First-principles data

## W4S5Se3 in Pm, #6, +1% (001) biaxial strain
PBE+D3(BJ) results
hole eff. mass (directional harmonic avg.): 0.667 m_0
total energy per atom referenced to zero strain: 2.944 meV per atom
average in-plane stress (σxx + σyy)/2 (tensile > 0): 2.649 GPa

## Ga3AlP2As2 in Pm, #6, -0.8% (001) biaxial strain
PET-OMAD-S+D3(BJ) (machine-learned potential) results
total energy per atom referenced to zero strain: 1.312 meV per atom
average in-plane stress (σxx + σyy)/2 (tensile > 0): -1.268 GPa

## BaSn3O4, atomically thin sheet
r2SCAN+D3(BJ) results
remark: doubtful
ionization energy: 5.64 eV

## B3Sb2As in Imm2, #44, +0.75% (001) biaxial strain
PBEsol results
remark: without LO-TO splitting
top zone-centre optical mode: 661 1/cm

## NbWGe2Si2 in Cm, #8, +2% (001) biaxial strain
PBEsol results
mean density of states in a window of roughly ±0.2 eV centred on EF: 0.269 states/eV per atom
total energy per atom referenced to zero strain: 13.26 meV per atom
average in-plane stress (σxx + σyy)/2 (tensile > 0): 7.276 GPa

## Ga5Al3N8 in Cm, +2% uniaxial strain along [001], other dimensions held
PBEsol results
electron effective mass: 0.21 m_0

## TaWMoS6, atomically thin sheet
r2SCAN results
mean density of states in a window of roughly ±0.2 eV centred on EF: 0.299 states/eV per atom

## WMoS4, atomically thin sheet, +3% in-plane uniaxial strain perpendicular to the shortest lattice vector, other dimensions fixed
PBEsol results
total energy per atom referenced to zero strain: 10.74 meV per atom
uniaxial membrane stress (negative in compression): 4.015 N/m

## CdZn4S5 in P3m1
MS2 results
theoretical Eg (direct): 1.867 eV
experiment: CdZn4S5 (alloy, F-43m): band gap 3.25 eV (film, 190 nm, optical absorption)

## MgCd2Te3 in Cmc21
GLLB-SC results
theoretical Eg (direct): 2.270 eV

## VPt2Se6 in C2/m
LDA results
atomic volume: 19.7 Å^3/atom

## vacancy-ordered double perovskite cesium tin(IV) chloride in Fm-3m, #225, at 1 GPa
SCAN results
atomic volume: 29.4 Å^3/atom
experiment: Cs2SnCl6 (Fm-3m) at ambient pressure: volume 30.77 Å³/atom (diffraction)

## HfZr3O8 in Pm-3m, #221
r2SCAN+D3(BJ) results
atomic volume: 10.9 Å^3/atom

## SnGeO4 in P-421m, #113
PBEsol results
atomic volume: 10.8 Å^3/atom

## Ge4SSeTe2 in Pm, -0.5% biaxial strain in the (010) plane
HSE06 results
theoretical energy gap: 0.31 eV

## Cs4BiTaCl12 in R-3m, #166, -0.5% (0001) biaxial strain
PBE results
atomic volume: 37.2 Å^3/atom

## CdMg4S4Te in R3m, #160
PET-OMat-S (machine-learned potential) results
incompressibility: 48 GPa

## SiSn in P63/mmc, #194
GFN1-xTB (tight binding) results
remark: doubtful: it relaxed to a cell whose proportions differ from the given one's by over 8%
ΔE relative to R3m: -268.9 meV per atom

## wurtzite cadmium sulphide in P63mc, #186
PET-OMAD-S (machine-learned potential) results
GH: 16.61 GPa
VRH Young's modulus: 45.62 GPa
C11: 83.31 GPa
C12: 52.23 GPa
C13: 44.03 GPa
C33: 94.25 GPa
experiment: shear modulus 15 GPa, Young's modulus 45 GPa, C11 86.5 GPa (greenockite, single crystal, 298 K), C12 52.12 GPa (quoted from Bolef et al.), C13 46.2 GPa (hexagonal, single crystal), C33 94.4 GPa

## L10 PtZn in P4/mmm, #123, -2% (001) biaxial strain
LDA results
atomic volume: 13.4 Å^3/atom
experiment: unstrained PtZn (P4/mmm): volume 14.40 Å³/atom (diffraction)

## CdGeS2 in I4/mcm, +1.2% biaxial strain in the (001) plane
rev-vdW-DF2 results
strain perpendicular to the (001) plane: -0.127 %

## Mo6SbSe8 in R-3
PBEsol results
formation energy per atom: -0.48 eV atom⁻¹

## Zr5SiN8 in R-3m, #166
PBE results
crystallographic density Dx: 5.491 g/cm³
mean distance to the closest neighbouring atom: 2.056 Å
lattice parameter a: 6.433 Å
lattice constant c: 15.09 Å
first-shell ⟨d⟩ at the Zr site: 2.170 Å

## InRuSn4 in I4/mcm, #140
r2SCAN results
atomic volume: 23.2 Å^3/atom